{"compound": "Li3O4W", "space_group": "P-1", "method": "r²SCAN+U", "E_form [eV/atom]": -2.27}
{"compound": "Cl4Li2Zn", "space_group": "Pmn21", "method": "r²SCAN+rVV10", "E_form [eV/atom]": -1.81}
{"compound": "L10 AuCu", "method": "r2SCAN meta-GGA", "E_form [eV/atom]": -0.06, "measured": "formation enthalpy -0.0932 eV per atom (at 320 K, by liquid tin solution calorimetry)"}
{"compound": "CsCrSnSe4", "space_group": "Pm", "method": "r²SCAN+rVV10", "E_form [eV/atom]": -0.89}
{"compound": "BrClNbO", "space_group": "C2/c", "method": "r2SCAN meta-GGA", "E_form [eV/atom]": -1.93}
{"compound": "AsPPdSr", "space_group": "Amm2", "method": "r2SCAN meta-GGA", "E_form [eV/atom]": -0.93}
{"compound": "La2N2Ni", "space_group": "I4/mmm", "method": "r²SCAN+rVV10", "E_form [eV/atom]": -1.30}
{"compound": "AlInS3", "space_group": "R3m", "method": "r²SCAN+rVV10", "E_form [eV/atom]": -0.93}
{"compound": "FHO", "space_group": "P212121", "method": "r²SCAN+rVV10", "E_form [eV/atom]": -0.48}
{"compound": "Ba2K2Pt", "space_group": "P3m1", "method": "r²SCAN+rVV10", "E_form [eV/atom]": -0.34}
{"compound": "B4CaRe", "space_group": "Cmmm", "method": "r2SCAN meta-GGA", "E_form [eV/atom]": -0.44}
{"compound": "Ba4Mo5O15", "space_group": "P4/m", "method": "DFT (PBEsol)", "E_form [eV/atom]": -2.47}
{"compound": "I-AuBr", "space_group": "I41/amd", "method": "r²SCAN+D4", "E_form [eV/atom]": -0.11, "measured": "AuBr (phase not stated): formation enthalpy -3.3 kcal/mol, or -0.0716 eV/atom"}
{"compound": "Lu2O9Zr3", "space_group": "P1", "method": "r2SCAN meta-GGA", "E_form [eV/atom]": -3.79}
{"compound": "FeIr2Li", "space_group": "P4/mmm", "method": "r2SCAN meta-GGA", "E_form [eV/atom]": -0.12}
{"compound": "Pd2SbI2", "space_group": "R3m", "method": "r²SCAN+rVV10", "E_form [eV/atom]": -0.38}